## Hf3Ti3C2N4 (space group P3m1), point defect Nb_Hf (site 2 of 3), 1 in 12
HSE results
substitution energy E_sub: 1.14 eV

## Hf3NbCN2 (space group Imm2), (010)-oriented surface, 11.3 Å film
MACE-MPA-0 (machine-learned potential) results
specific surface energy: 1.67 J/m^2

## Mo2S3Te (space group Pmc21)
HSE results
calculated largest E_g near the Fermi energy: 1.248 eV
calculated electronic gap between occupied and empty levels: 1.248 eV

## Y4SiPTeSe (space group P2/m)
GGA-PBEsol results
DOS near E_F (about ±0.4 eV): 0.271 states/eV per atom
modulus of rigidity (Hill average): 48.28 GPa
Young's modulus (Voigt–Reuss–Hill average): 119.7 GPa
highest phonon frequency at q = 0 for the cell used in the calculation: 311.5 cm-1
mixing energy relative to Y4SiPSe2 and Y4SiPTe2 in the P2/m structure: 13.85 meV atom⁻¹
VRH Poisson's ratio: 0.239

## 3R beta-CuCNS
revTPSS results
calculated largest E_g near the Fermi energy: 2.305 eV
calculated electronic gap between occupied and empty levels: 2.305 eV
experiment: band gap 3.6 eV (beta, hexagonal (rhombohedral), powder, UV-visible absorption)

## Nb-W-Mo compound Nb4WMo5 (space group P4/mmm), neutral point defect V_Mo (site 1 of 3), 40-atom cell
GGA-PBEsol results
DOS near E_F (about ±0.4 eV): 0.669 states/eV per atom

## Sn4PtS3Se7 (space group Cm), 2D sheet, 2 layers
HSE results
calculated band gap: 1.48 eV

## mullite-type Bi2Al4O9, point defect Ge_Bi, 1 in 4
HLE16 results
total magnetic moment per cell: 0.999 μB
largest on-site spin moment: 0.453 μB

## MgZn7S4Se4 (space group P3m1)
r2SCAN+rVV10 results
formation energy: -0.99 eV per atom

## CePd2Si2 (cerium palladium silicide) (space group I4/mmm)
N12 results
DOS near E_F (about ±0.2 eV): 1.462 states/eV per atom
spin polarization ratio near the Fermi energy: 51.19 %
largest on-site spin moment: 0.644 μB
experiment: ordered moment 0.62 μB (ThCr2Si2 type, for Ce, neutron diffraction)

## fcc Ir (space group Fm-3m)
r2SCAN+SOC results
DOS near E_F (about ±0.2 eV): 0.880 states/eV per atom
avg. Fermi velocity v_F: 7.657 10⁵ m/s

## HfZrCN (space group P3m1), point defect O_N (site 1 of 3), 1 in 9
GGA-PBEsol results
substitution energy E_sub: -1.39 eV

## ZrTiSiGe (space group Pm)
vdW-DF3-opt2 results
remark: doubtful: it includes the strain energy of another functional's geometry
formation energy: -0.76 eV per atom

## V (space group Im-3m)
HSE results
DOS near E_F (about ±0.4 eV): 1.267 states/eV per atom

## La-Pt-In-Ga compound LaPtInGa2 (space group P4/nmm), neutral point defect V_La, 30-atom cell
r²SCAN results
avg. 1NN radial relaxation around the defect (+ outward, − inward): -0.024 Å
maximum host-atom displacement: 0.113 Å

## Y-Mn-Sn compound Y6MnSn2, (10-10)-oriented film, about 14 Å thick (on the ordered crystal's own axes), with Pb for the outermost Sn
HSE results
net magnetic moment μ: 0.02 μ_B/atom

## titanium nitride, point defect Re_Ti, 1 in 16
HSE results
remark: doubtful: it includes the strain energy of another functional's geometry
substitution energy E_sub: 5.02 eV

## AuGaSe2 (gold gallium selenide) (space group Pna21), (010)-oriented surface, 8.5 Å film
HSE results
calculated band gap: 2.54 eV

## In5GaP3As3 (space group Cm), neutral F interstitial, 36-atom cell, from the pure elements
r²SCAN results
formation enthalpy: -2.26 eV

## Au-Ag compound Au2Ag7 (space group P-31m)
MACE-MPA-0 (machine-learned potential) results
elastic stiffness c44: 22.81 GPa
VRH Poisson's ratio: 0.368
polycrystalline P-wave velocity: 3.262 km/s
transverse sound velocity v_t of the polycrystalline aggregate: 1.492 km/s
Debye temperature from elastic constants: 191.1 K

## barium disilicide (space group P4332), point defect N_Si, 6.25% N
r²SCAN results
calculated electronic gap between occupied and empty levels: 0.000 eV

## Pt-Au-Bi compound PtAuBi6 (space group C2/m), neutral point defect V_Au, 32-atom cell, from the pure elements
optB88-vdW results
remark: doubtful: it includes the strain energy of another functional's geometry
formation enthalpy: -0.10 eV

## Mg2Zn2Se3Te (space group Cm), (010)-oriented surface, 4.2 Å film
LDA results
electron affinity χ: 3.40 eV

## KZnP (potassium zinc phosphide) (space group P-6m2), (11-20)-oriented surface, 8.1 Å film
GGA-PBEsol results
specific surface energy: 0.58 J/m^2